Q: What does G0W0 with spin-orbit coupling give for S3SnZr (Pnma)?
A: The calculated band-gap energy is 1.53 eV.
Experiment gives S3SnZr (Pnma) a band gap of 1.16 eV (powder, optical measurement).

Task: estimate the an optimally tuned hybrid with spin-orbit coupling result for Ag2InGaSe4 (I-4).
Answer: calculated band-gap energy 1.43 eV
When AgGa0.5In0.5Se2 (alloy, I-42d) is measured, the band gap is 1.4 eV (optical transmission edge).